* CdO₃Ti [I4/mcm]: MACE-MPA-0 (machine-learned potential) volume per atom 11.5 Å³ per atom; vs experiment: CdO3Ti (Pna21): volume = 11.03 Å³/atom (diffraction)
* Co₃Ge₂SiTi₃ [P6̄2m], under uniaxial strain of -1% in the [112̄0] direction: PET-OMat-S (machine-learned potential) volume per atom 13.4 Å³ per atom
* LaMnO₆Sb [P312]: PBEsol volume per atom 13.1 Å³ per atom
* BCCoSc [Pmm2]: PBEsol volume per atom 10.7 Å³ per atom
* Hg₂LiSe₄Tl [I4̄2m]: HSE06 volume per atom 28.4 Å³ per atom
* As₅B₂In₃ [Imm2], ε_biax = -1.5% in the (100) plane: PET-OMAD-S (machine-learned potential) volume per atom 21.0 Å³ per atom
* B₃Fe₂Ru [R32]: PET-OMat-S (machine-learned potential) volume per atom 8.8 Å³ per atom
* AgAl₂Cu₃Ir₂ [R3m], ε_biax = -2% in the (0001) plane: r2SCAN volume per atom 13.0 Å³ per atom
* Al₂GaIr₆Zn₃ [Cmmm]: HSE06 volume per atom 13.5 Å³ per atom
* Cs₂NaO₄Sb [I4̄], 1 GPa: HSE06 volume per atom 21.4 Å³ per atom
* Pb₇SSe₄Te₂ [R3̄m]: r2SCAN volume per atom 30.5 Å³ per atom
* AlInPSb [P3m1]: revTPSS volume per atom 27.1 Å³ per atom
* Nb3Ru [Pm-3n]: MS2 volume per atom 17.0 Å³ per atom
* C₈H₁₂N₄ [P1̄]: r2SCAN+D3(BJ) volume per atom 9.3 Å³ per atom; vs experiment: volume = 9.86 Å³/atom (183 K, diffraction)
* MoNb₂Ru [P4/mmm]: PBEsol volume per atom 15.9 Å³ per atom
* ordered Cd₀.₂₅Hg₀.₇₅Te [I4̄2m], ε_biax = +1% in the (100) plane: HSE06 volume per atom 35.6 Å³ per atom
* AuC₂GeHf₄ [P6̄m2]: PBEsol volume per atom 15.8 Å³ per atom
* NaNbF3 [Imma]: r2SCAN (remark: doubtful: the cells may be in different spin or electronic states, so their differences needn't come from the stated change) volume per atom 12.5 Å³ per atom
* RhAg7 [Fm-3m]: MACE-MPA-0 (machine-learned potential) volume per atom 17.4 Å³ per atom
* GaNi₃ [I4/mmm]: SOGGA11 volume per atom 12.3 Å³ per atom
* As₂Cd₂PSbSi₂ [C2]: r2SCAN volume per atom 24.7 Å³ per atom
* Co₄GaN₂Zn [P6̄m2]: r2SCAN volume per atom 10.0 Å³ per atom
* As₃Ba₂Cu₃Sr [R32], R32 atomic arrangement with 58% mixed pairs: PBEsol volume per atom 23.3 Å³ per atom
* ScNiGa [P-62m]: PBEsol volume per atom 15.1 Å³ per atom
* Cd₃Ru₂Y [P6/mmm], 15 GPa: r2SCAN+D3(BJ) volume per atom 17.7 Å³ per atom
* Be2ZnCd2SSe4 [Cc], P1 order with 58% unlike pairs: HSE06 volume per atom 21.9 Å³ per atom
* CoTi₂ [I4/mmm], under uniaxial strain of -1.2% in the [110] direction: HSE03 volume per atom 14.7 Å³ per atom; vs experiment: unstrained CoTi2 (Fd-3m): volume = 12.70 Å³/atom (diffraction)
* hcp Cd, 1.5 GPa: PBEsol (remark: doubtful: the k-mesh, or the interpolation on it, may be too coarse) volume per atom 20.3 Å³ per atom; vs experiment: Cd (P63/mmc) at ambient pressure: volume = 21.59 Å³/atom (diffraction)
* C₅H₁₀CdN₄O₄S₂ [P2₁2₁2₁]: PBEsol+D3(BJ) volume per atom 10.3 Å³ per atom
* Cd₇SeTe₇Zn [R3m]: r2SCAN volume per atom 33.6 Å³ per atom
* CrCo [Pnma], at 10 GPa: r2SCAN volume per atom 10.2 Å³ per atom
* GaInO₃ [Cmc2₁], ε_biax = -1% in the (010) plane: SevenNet-l3i5+D3(BJ) (machine-learned potential) volume per atom 12.7 Å³ per atom; vs experiment: unstrained GaInO3 (P63/mmc): volume = 11.42 Å³/atom (diffraction)